Simulation summary

formula  symmetry  case  functional  remark  calculated least direct gap [eV]  observed
CrCl2  Pnnm, no. 58  -  r2SCANh  -  2.88  -
Yb2CdS4  Fd-3m  -  r2SCAN0  -  3.10  band gap = 2.4 eV (powder, 300 K, optical)
rhombohedral B4C  R-3m, no. 166  -  DFT-PBE  -  1.55  band gap = 2.09 eV (boron carbide, exact stoichiometry not stated; later revised value)
chalcopyrite CuGaTe2  I-42d, no. 122  on the r2SCAN+rVV10 structure  LC-ωPBE  -  5.68  band gap = 1.2 eV (chalcopyrite, 300 K)
K2B4O7  P-1, no. 2  -  DFT-r2SCAN  -  5.55  -
PrAlO3  R-3c, no. 167  -  PBE0  4f levels left out  6.33  -
olivine Tm2ZnS4  -  on the r2SCAN structure  an optimally tuned hybrid  4f levels left out  4.03  band gap = 3.6 eV (olivine type)
alamosite (PbSiO3)  -  -  r2SCANh  -  4.21  -
Cs2AgVS4  Fddd, no. 70  -  r2SCAN+D4  -  1.79  -
Cs2CdSn3Se8  P2_12_12_1, no. 19  on the r2SCAN+rVV10 structure  HSE06 with spin-orbit coupling  -  1.93  band gap = 2.16 eV (orthorhombic)
FeBr2  P-3m1, no. 164  -  revTPSS  -  0.77  -
Na2In2GeS6  Cc  -  DFT (LDA)  -  2.10  band gap = 3.17 eV (powder, 298 K, UV-vis diffuse reflectance)
Ba2CuTeO6  C2/m  -  r2SCANh  -  2.72  -
CdP4  P21/c  on the r2SCAN structure  QSGW with the vertex  -  1.25  band gap = 0.91 eV
vacancy-ordered double perovskite Cs2SnBr6  -  on the r2SCAN+rVV10 structure  G₀W₀@r2SCAN  -  3.59  -
Ba2B10O17  P-1, no. 2  -  DFT-r2SCAN  -  6.57  -
SrGa2S4  Fddd, no. 70  on the r2SCAN structure  GLLB-SC  -  4.86  -
monoclinic Ga2S3  Cc  -  revPBE+D3  -  1.90  band gap = 3.2 eV
strontianite (SrCO3)  Pnma  -  PBE0  -  7.27  -
CdSiP2  I-42d  on the r2SCAN structure  DD-RSH-CAM with spin-orbit coupling  -  2.04  smallest direct gap = 2.75 eV (chalcopyrite, 300 K, A, B, C transitions unresolved, electroreflectance)
rock-salt RbI  Fm-3m, no. 225  -  HSE06, corrected for spin-orbit coupling  -  4.45  band gap = 6.3 eV (rock salt, mostly low-temperature values)
orthorhombic perovskite NdScO3  -  on the r2SCAN structure  DD-RSH-CAM  4f levels left out  7.49  NdScO3 (Pnma): optical gap = 5.52 eV (extrapolated as a direct edge, at an unstated temperature, by spectroscopic ellipsometry, on a film)
TlTiO(PO4)  Pna21  -  PBE+D3  D3 may have made this false  2.75  -
Cs2SnP2Se6  P2_1/c, no. 14  on the r2SCAN+rVV10 structure  G₀W₀@r2SCAN  -  3.29  band gap = 2.06 eV (monoclinic)